{"formula": "orthorhombic Sn2GePb5", "sg": "No. 25", "xc": "PET-OMAD-S (machine-learned potential)", "volume [Å³/atom]": 37.1}
{"formula": "tetragonal Sr2InNbO6", "sg": "No. 123", "xc": "LAK", "volume [Å³/atom]": 14.3, "observed": "Sr2InNbO6 (P21/c): volume = 13.36 Å³/atom (diffraction)"}
{"formula": "Hf3Al3C5", "sg": "P63/mmc", "case": "+0.5% biaxial strain in the (0001) plane", "xc": "PET-OMAD-S (machine-learned potential)", "volume [Å³/atom]": 11.8}
{"formula": "tetragonal MnFeNi2", "sg": "No. 123", "case": "-3% biaxial strain in the (001) plane", "xc": "MACE-MPA-0 (machine-learned potential)", "volume [Å³/atom]": 11.1}